[vdW-DF-C09] Heusler MnNi2Al: volume = 12 Å³ per atom
[SevenNet-0 (machine-learned potential)] Ba2LaFeO6 (Fm-3m, no. 225) (remark: not the ground state): volume = 15 Å³ per atom
[HISS] TiAgF6 (P-1), +1.5% biaxial strain in the (001) plane: volume = 16 Å³ per atom [expt.: unstrained TiAgF6 (P-1): volume 14.10 Å³/atom (diffraction)]
[PET-OMat-S+D3(BJ) (machine-learned potential)] K2HgBr2Cl2 (C2/m, no. 12): volume = 31 Å³ per atom
[OFR2] BaAlCuAs2 (I-4m2, no. 119): volume = 21 Å³ per atom
[r2SCAN] V5Pd (Cmmm, no. 65): volume = 13 Å³ per atom
[vdW-DF-cx] Al3N2P (I-4m2, no. 119): volume = 13 Å³ per atom
[PET-MAD-S 1.6 (machine-learned potential)] tiemannite (mercuric selenide): volume = 30 Å³ per atom [expt.: volume 28.07 Å³/atom (diffraction)]
[r2SCAN] A15 Mo3Pt (Pm-3n): volume = 15 Å³ per atom [expt.: volume 15.50 Å³/atom (diffraction)]
[LAK] Lu3SnC (Pm-3m, no. 221): volume = 22 Å³ per atom
[r²SCAN+D3(BJ)] GaAlBAs3 (P3m1, no. 156), under an applied pressure of 7.5 GPa: volume = 18 Å³ per atom
[optB88-vdW] Pb3SiGe4 (Amm2, no. 38): volume = 31 Å³ per atom
[LDA] HgZn3Te4 (P3m1, no. 156): volume = 29 Å³ per atom
[r²SCAN+rVV10] τ-manganese aluminum, uniaxial strain ε = +0.5% along [100]: volume = 13 Å³ per atom
[PET-OMat-S (machine-learned potential)] Mg3Sc3Cu2 (P-62m, no. 189): volume = 20 Å³ per atom
[HISS] LaCo3Pd2 (Cmmm, no. 65), uniaxial strain ε = -2% along [010]: volume = 17 Å³ per atom
[HSE03] MgZnSe2 (P-4m2), at 4 GPa: volume = 23 Å³ per atom
[r2SCAN] Ba2BiI (R-3m): volume = 47 Å³ per atom
[r²SCAN+D4+SOC] indium(I) sulfide (Cmcm, no. 63), (001) biaxial strain, ε = -1.5%: volume = 24 Å³ per atom
[PBEsol] L12 VRh3, uniaxial strain ε = -1.2% along [001]: volume = 13 Å³ per atom [expt.: unstrained VRh3 (Pm-3m): volume 13.66 Å³/atom (diffraction)]
[rMS-RPBEl] CaPdAs (P-6m2, no. 187): volume = 22 Å³ per atom
[PBEsol+U] CsRbK2ZnAs2 (R3m, no. 160): volume = 39 Å³ per atom
[Stillinger-Weber (force field)] Hg3ZnSe2Te2 (Amm2, no. 38): volume = 29 Å³ per atom
[PBEsol] NaBeAs (P-6m2, no. 187): volume = 19 Å³ per atom [expt.: NaBeAs (P63/mmc): volume 18.85 Å³/atom (diffraction)]
[r²SCAN+D4] AgKH2 (R3m): volume = 14 Å³ per atom
[HISS] Nb4VCrC2N4 (Cm, no. 8): volume = 10 Å³ per atom
[r²SCAN+rVV10] MoOBr2I2 (C2/m, no. 12), (001) biaxial strain, ε = -0.75%: volume = 27 Å³ per atom
[r2SCAN] CdZn2STe2 (I-4m2, no. 119), uniaxial strain ε = +1.5% along [001]: volume = 27 Å³ per atom
[PBEsol] Ga2Al2PSb2As (C2, no. 5): volume = 25 Å³ per atom
[PBEsol] SrAg3Si2 (P6/mmm, no. 191): volume = 19 Å³ per atom
[PBEsol] gallium vanadate (I-4, no. 82), under an applied pressure of 4 GPa (remark: doubtful: it relaxed to a cell whose proportions differ from the given one's by over 8%): volume = 14 Å³ per atom
[PBEsol+U+D3(BJ)-ATM] BeMg3Te4 (P-43m, no. 215): volume = 29 Å³ per atom